Simulation summary

At the SevenNet-l3i5 (machine-learned potential) level, β-MoGe2 in I4/mmm shows a lowest optical phonon frequency at Γ (imaginary shown as negative) of 145.9 cm^-1.
According to DFT (PBEsol), ScPb2NbO6 in Amm2 (+2% biaxial strain in the (100) plane) has a calculated lowest direct bandgap of 2.722 eV. In experiments on unstrained ScPb2NbO6 (alloy, Pm-3m), the band gap is 3.2 eV (optical absorption edge).
According to DFT (PBE), MgCd2ZnTe4 in Cm (-1% biaxial strain in the (001) plane) has an energy difference ΔE with respect to the unstrained lattice of 1.234 meV/atom and a mean biaxial stress (tension positive) of -0.537 GPa.
According to DFT (PBEsol), MgTiAgTl in F-43m has a V/N of 19.0 Å³ per atom.
According to DFT (PBEsol), α-nickel(II) sulfide has an in-plane ρ_0 × λ (⊥ c) of 14.19 10⁻¹⁶ Ω m² and a ρ × λ parallel to the c axis of 6.925 10⁻¹⁶ Ω m².
According to r2SCAN meta-GGA, a two-dimensional crystal of aluminium chloride (-1% biaxial strain in its plane) has a valence band maximum below the vacuum level of 8.24 eV.
According to DFT (PBE), ZrCo4Ga8 in I4/mmm has a magnetization M of 0.00 μ_B/atom.
According to SevenNet-0 (machine-learned potential), defect chalcopyrite cadmium gallium telluride in I-4 has a V/N of 33.5 Å³ per atom. When CdGa2Te4 (I-4) is measured, the volume is 31.32 Å³/atom (diffraction).
According to DFT (PBEsol), Ni3Fe in R-3m (-2.4% uniaxial strain along [0001]) has a N(E) within ~0.2 eV of E_F of 1.188 states/eV per atom, a mean Fermi speed of 2.730 10⁵ m/s, a spin polarization near the Fermi level of -68.35 %, a largest local magnetic moment (spin contribution) of 2.454 μB, an energy difference ΔE with respect to the unstrained lattice of 7.961 meV/atom and a σ_uniaxial (tensile > 0) of -9.732 GPa. As measured, unstrained Ni3Fe (phase not stated) has an ordered moment of 2.91 μB (for Fe).
According to PET-OMAD-S (machine-learned potential), ordered Ta0.75Nb0.25C in C2/m has a lowest optical phonon frequency at Γ (imaginary shown as negative) of 84.50 cm^-1.
At the PET-OMat-S (machine-learned potential) level, LiCd3 in Pm-3m shows a bulk modulus of 36 GPa.
According to DFT-LDA, Li2BiAsSnS6 in P3 has a mass per unit volume of 4.579 g cm⁻³, an avg. NN distance r_NN of 2.513 Å, a length of lattice vector a of 6.420 Å, a unit cell dimension c of 6.186 Å and a mean first-shell distance ⟨R⟩ for the Li site of 2.907 Å.
At the RPBE level, BiAgSeTe in R3m (remark: doubtful: it includes the strain energy of another functional's geometry) shows a ΔH_f of -0.14 eV atom⁻¹.
At the vdW-DF-cx level, tetragonal perovskite SRO in I4/mcm (+1.2% biaxial strain in the (001) plane) shows a magnetization M of 0.30 μ_B/atom. In the lab, unstrained SrRuO3 (orthorhombic perovskite, Pnma) shows a saturation moment per atom of 0.32 μB (single crystal, magnetization).
According to DFT (PBE), Ta3NbO10 in Pm (remark: doubtful) has a hole eff. mass (directional harmonic avg.) of 2.211 m0.
At the HSE06@PBE level, Mg2ZnO3 in Pmmm (at 3 GPa) shows a calculated lowest direct bandgap of 4.658 eV.
According to PET-OMat-S (machine-learned potential), Ge3C in P2/m has a ΔH_f of 0.51 eV atom⁻¹.
At the TPSS level, In3PAsSb in Imm2 (+1.5% biaxial strain in the (001) plane) shows a V/N of 30.7 Å³ per atom.
At the DFT (PBEsol) level, Cu6AlGa in Pmm2 (at 15 GPa) shows a V/N of 11.1 Å³ per atom.
According to GW (G0W0 from PBE), ScInAlN3 in P3m1 (-1% biaxial strain in the (0001) plane) has a calculated electronic band gap of 2.79 eV.
According to r2SCAN meta-GGA, K2BiAsSnS6 in P3 (+3% biaxial strain in the (0001) plane) has a length of lattice vector a of 7.034 Å, a unit cell dimension c of 7.295 Å, a mass per unit volume of 3.576 g cm⁻³, an avg. NN distance r_NN of 2.590 Å, a minimum distance from As to its nearest neighbors of 2.306 Å and a maximum distance from As to its first-shell neighbors of 2.306 Å.
According to SevenNet-0 (machine-learned potential), Fe2Co3PtNi6 in Pm has a ΔH_f of -0.01 eV atom⁻¹.
According to Stillinger-Weber (force field), a two-dimensional crystal of WSSe (+0.8% biaxial strain in its plane) has an energy difference ΔE with respect to the unstrained lattice of 1.802 meV/atom and a mean normal membrane stress (tension positive) of 1.182 N/m.
According to TPSS, Mo in Im-3m (at 20 GPa) has a calculated electronic band gap of 0.00 eV. When Mo (Im-3m) at ambient pressure is measured, the band gap is 0 eV (a metal, no gap).
According to DFT (PBEsol), a sheet of InGaSe2 (+0.75% biaxial strain in its plane) (remark: without LO-TO splitting) has a highest Γ-point phonon frequency of 270 cm^-1.
At the PBE+D3(BJ) level, BiVS4 in P2/m (+0.75% uniaxial strain along [010]) shows a magnetization M of 0.02 μ_B/atom.
According to HSE06@PBE, Te2MoO9 in P-3m1 (at 5 GPa) has a calculated electronic band gap of 2.05 eV.
At the MACE-MPA-0 (machine-learned potential) level, ordered PbS0.375Se0.625 in P2/m shows a V/N of 29.1 Å³ per atom.
According to DFT (PBEsol), Mg2PdZn in P4/mmm (-3% uniaxial strain along [110]) has a N(E) within ~0.2 eV of E_F of 0.329 states/eV per atom and a σ_uniaxial (tensile > 0) of -2.137 GPa.
At the DFT (PBE) level, MgCdGa4O8 in F-43m (+2% biaxial strain in the (001) plane) (remark: without LO-TO splitting) shows a highest Γ-point phonon frequency of 694 cm^-1.
At the DFT (PBEsol) level, TaMo3 in Pm-3n shows a lowest optical phonon frequency at Γ (imaginary shown as negative) of 97.65 cm^-1.
According to LDA+SOC, B2NAs in P-6m2 (on the lattice of B2NP) has a N(E) within ~0.2 eV of E_F of 0.010 states/eV per atom.